| compound | space group | case | measured | method | remark | result |
|---|---|---|---|---|---|---|
| YLuO<sub>3</sub> (yttrium lutetium oxide) | P3m1, no. 156 | (11-20) face, 7.3 Å film | - | HSE06@PBE | - | computed band gap 4.3 eV |
| germanium disulfide-II | - | - | GeS2 (phase not stated): band gap 3.4 eV | HSE06 | - | computed band gap 3.5 eV |
| orthorhombic SRO | - | (100) face, 5.5 Å film | - | MACE-MPA-0 (machine-learned potential) | - | surface energy σ 1.1 J m-2 |
| Y<sub>2</sub>GaAlN<sub>4</sub> (yttrium gallium aluminum nitride) | Cm, no. 8 | - | - | PBE | - | reciprocal of the direction-averaged inverse hole effective mass 3.139 m_e |
| GeSe<sub>8</sub>Sn<sub>3</sub> | P-3m1, no. 164 | - | - | HSE03 | - | computed band gap 0.5 eV |
| GeMoO<sub>6</sub>Sr | P312, no. 149 | (11-20) face, 10.3 Å film | - | PBE | - | surface energy σ 0.6 J m-2 |
| intermetallic PdSn | Pnma, no. 62 | (010) face, 5.9 Å film | - | PBE | - | electron work function 4.1 eV |
| Al3PAs2 | Imm2 | neutral Al vacancy (next to 3 As and 1 P), 54-atom cell | - | PBEsol | doubtful: the moment doesn't fit the electron count, so bands are partly filled on this k-mesh | total magnetization of the cell 1.25 Bohr magnetons; maximum spin magnetic moment on a single atom 0.153 Bohr magnetons |
| C<sub>2</sub>Hf<sub>3</sub>Si<sub>2</sub>Zr | Pm, no. 6 | - | - | PBEsol | - | enthalpy of formation -0.5 eV per atom |
| polar orthorhombic zirconia | - | (010) face, 15.2 Å film | ZrO2 (amorphous): mean surface energy 0.5 J/m² (surface in air, drop solution calorimetry) | LDA | doubtful: it includes the strain energy of another functional's geometry | surface energy σ 2.1 J m-2 |
| cubic rubidium selenide | - | (111) face, 13.8 Å film | - | PBEsol | - | ionization energy 3.1 eV |
| CuAu-ordered GaAlAs2 | P-4m2 | neutral Ga-on-As antisite, 32-atom cell | - | PBE | doubtful: the moment doesn't fit the electron count, so bands are partly filled on this k-mesh | total magnetization of the cell 0.884 Bohr magnetons; maximum spin magnetic moment on a single atom 0.149 Bohr magnetons |
| beta-silver telluride | P2<sub>1</sub>/c, no. 14 | (010) face, 4.5 Å film | bulk Ag2Te (P21/c): band gap 0.02 eV | PBE | - | computed band gap 0.4 eV |
| NaYbS<sub>2</sub> (sodium ytterbium sulfide) | R-3m, no. 166 | (11-20) face, 5.8 Å film | - | PET-OMat-S (machine-learned potential) | - | surface energy σ 0.9 J m-2 |
| wurtzite aluminum arsenide | P6<sub>3</sub>mc, no. 186 | neutral aluminum-on-arsenic antisite defect, 36-atom cell | undoped AlAs (zinc blende, F-43m): band gap 2.2 eV (300 K) | PBE+D3(BJ) | - | computed largest spacing between adjacent energy levels near the Fermi level 0.996 eV; computed highest occupied to lowest unoccupied eigenvalue gap 0.000 eV |
| intermetallic FePd<sub>3</sub> | Pmmm, no. 47 | (110) face, 4.5 Å film | - | MACE-MPA-0 (machine-learned potential) | - | surface energy σ 1.4 J m-2 |
| intermetallic AlCu | - | (110)-oriented slab, about 8 Å thick, with Ni for the outermost Al | - | PBEsol | - | electron work function 4.7 eV |
| delta-WN | P-6m2 | Ta substituting for W, 1 in 18 | - | PBE | - | ΔE<sub>sub</sub> -2.2 eV |
| NbS<sub>2</sub> (niobium disulfide) | P4<sub>2</sub>/mnm, no. 136 | - | NbS2 (phase not stated): formation enthalpy -356 kJ/mol (298.15 K) | LDA | doubtful: it includes the strain energy of another functional's geometry | enthalpy of formation -1.1 eV per atom |
| HfWN | P31m | neutral Hf-on-W antisite, 27-atom cell | - | LDA | - | mean radial shift ⟨Δr⟩ of the defect's first neighbours (negative if inward) 0.055 Å; maximum host-atom displacement 0.065 Å |
| C<sub>6</sub>Ge<sub>5</sub>Si | P31m, no. 157 | (10-10) face, 4.8 Å film | - | rVV10 | doubtful: the gap is so narrow that the bands may be crossed or inverted | computed lowest direct band-gap energy E<sub>dir</sub> 0.393 eV |
| Ba<sub>3</sub>GaN<sub>3</sub> (barium gallium nitride) | - | (0001)-oriented slab, about 8 Å thick (on the ordered crystal's own axes), with In for the outermost Ga | - | PW91 | - | ionization energy 3.1 eV |
| Al<sub>2</sub>AsP | P3m1, no. 156 | - | - | PBE | - | computed lowest direct band-gap energy E<sub>dir</sub> 1.849 eV |
| In<sub>2</sub>AlAs<sub>3</sub> (indium aluminum arsenide) | I-4m2, no. 119 | (100) face, 10.5 Å film | - | r²SCAN+D3(BJ) | - | conduction band minimum below the vacuum level 4.1 eV |
| C<sub>6</sub>GeSi<sub>5</sub> | P3m1, no. 156 | - | - | PBE | - | lattice parameter along the a axis 3.121 Å; lattice constant c 15.32 Å |
| Sr<sub>2</sub>LaTaAs<sub>4</sub> (strontium lanthanum tantalum arsenide) | C2/m, no. 12 | (100) face, 14.3 Å film | - | r²SCAN | - | electron work function 1.6 eV |
| Se<sub>5</sub>Te<sub>3</sub>W<sub>4</sub> | - | 2D sheet | - | HSE06@PBE | - | computed band gap 2.0 eV |
| Ge<sub>2</sub>SeSnTe<sub>2</sub> | Cm, no. 8 | (010) face, 6.3 Å film | - | r²SCAN | doubtful: it includes the strain energy of another functional's geometry | surface energy σ 0.3 J m-2 |
| CsKPdBr<sub>4</sub> (cesium potassium palladium bromide) | Pmmm, no. 47 | - | - | PET-OMAD-S (machine-learned potential) | - | B<sub>0</sub> 11 GPa |
| YCl (yttrium monochloride) | - | 2D sheet | - | LDA (VWN)+SOC | doubtful | density of states N(E) averaged over approximately E<sub>F</sub> ± 0.4 eV 1.065 states/eV per atom |
| PtSnS (platinum tin sulfide) | P2<sub>1</sub>3, no. 198 | - | - | MACE-MPA-0+D3(BJ) (machine-learned potential) | - | enthalpy of formation -0.6 eV per atom |
| fcc lithium | - | - | volume 21.35 Å³/atom (diffraction) | MEAM (force field) | - | V/N 21 Å3/atom |